DFT results

At the DFT-r2SCAN level, Zn6SSe2Te3 (Pmm2) shows a volume per atom of 25.0 A^3/atom.

At the MACE-MPA-0 (machine-learned potential) level, Y₅ScPt₃Pd₃ (Imm2, #44) (remark: without LO-TO splitting) shows a maximum zone-center phonon frequency (no LO-TO splitting) of 177 1/cm.

At the DFT (LDA) level, Te₂O₂SeS (Pm, #6) ((001) biaxial strain, ε = +1%) shows a calculated lowest direct bandgap of 1.446 eV.

According to MACE-MPA-0 (machine-learned potential), BaTaRhO₆ (P312, #149) has a volume per atom of 16.0 A^3/atom.

At the DFT-r2SCAN level, In₄NAs₃ (Pmm2, #25) ((001) biaxial strain, ε = +0.75%) shows a volume per atom of 24.8 A^3/atom.

At the DFT (LDA) level, YBr3 (P63/m) shows a hole effective mass (harmonic mean over directions) of 1.104 m₀.

According to rVV10, Mg₄S₂I₃Br (Cm, #8) (using the Mg₄Se₂I₃Br cell parameters) has a calculated lowest direct bandgap of 2.427 eV.

At the DFT-r2SCAN level, CaTiN₂ (I4₁/amd, #141) shows a calculated E_gap of 0.00 eV.

At the DFT-r2SCAN level, Hf₂Pd₂GaBi (P4̄m2, #115) shows a volume per atom of 20.6 A^3/atom.

At the SevenNet-0+D3(BJ) (machine-learned potential) level, C6H8N2O4S (P21/m) shows a wavenumber of the lowest-lying optical phonon at the Brillouin zone centre (negative if imaginary) of -28.14 1/cm.

At the r2SCAN+D3(BJ) level, chlorothiazide (C₇H₆ClN₃O₄S₂) (P1, #1) (remark: doubtful: the cell isn't fully relaxed) shows a m_e* of 4.32 m₀.

At the DFT-r2SCAN level, VRuCo₂ (P4/mmm, #123) shows a heat of formation of -0.04 eV per atom.

At the PET-OMat-S (machine-learned potential) level, Ti2TaMoCu2 (P4mm) shows a polycrystalline shear modulus in the Voigt-Reuss-Hill approximation of 55.35 GPa, an E_VRH of 148.1 GPa, a c11 of 232.7 GPa, a c12 of 129.2 GPa, a c13 of 99.93 GPa and a c33 of 251.1 GPa.

At the PBEsol+SOC level, UFeSe₃ (Cmcm, #63) (remark: doubtful) shows a magnetic moment of 0.41 μB per atom.

At the DFT-r2SCAN level, NiCu₅ (Cmmm, #65) (external pressure of 10 GPa) shows a unit-cell edge length a of 3.516 angstrom, a b lattice parameter of 10.45 angstrom, a c lattice constant of 3.486 angstrom, a crystallographic density D_x of 9.763 g cm⁻³, an avg. NN distance r_NN of 2.457 angstrom and a shortest Ni–X distance (X in the first shell) of 2.456 angstrom.

According to LAK, VCoFe (P4/nmm, #129) (remark: doubtful) has a volume per atom of 12.9 A^3/atom.

In experiments on MnCo2Sn (Fm-3m), the ordered moment is 4 μB (L2_1, for Mn). According to DFT-HSE06, MnCo2Sn (Fm-3m) has a mean density of states in a window of roughly ±0.2 eV centred on E_F of 0.562 states/eV per atom, a spin polarisation near the Fermi level of -49.73 % and a maximum spin magnetic moment on a single atom of 3.799 μ_B.

According to r2SCAN+rVV10, InPbIO₆ (P312, #149) has a m_e* of 0.51 m₀.

At the EAM (force field) level, hcp ruthenium (P6₃/mmc, #194) ((0001) biaxial strain, ε = -1.6%) (remark: without LO-TO splitting) shows a maximum zone-center phonon frequency (no LO-TO splitting) of 332 1/cm.

According to DFT-PBEsol, Mo₄GaC₂P (P6̄m2, #187) has a mean density of states in a window of roughly ±0.2 eV centred on E_F of 0.585 states/eV per atom.

According to DFT-HSE06, Co₂PtAl₃ (P4/mmm, #123) has a heat of formation of -0.66 eV per atom.

At the DFT-HSE06 level, B₃NAs₂ (P3m1, #156) (remark: doubtful) shows a calculated lowest direct bandgap of 0.272 eV.

In the lab, Ti (Im-3m) shows a volume of 17.68 Å³/atom (298 K, diffraction). According to DFT-PBEsol, titanium (Im3̄m, #229) has a volume per atom of 16.5 A^3/atom.

At the DFT-PBEsol level, BiSO (I4/mmm, #139) (remark: without LO-TO splitting) shows a maximum zone-center phonon frequency (no LO-TO splitting) of 506 1/cm.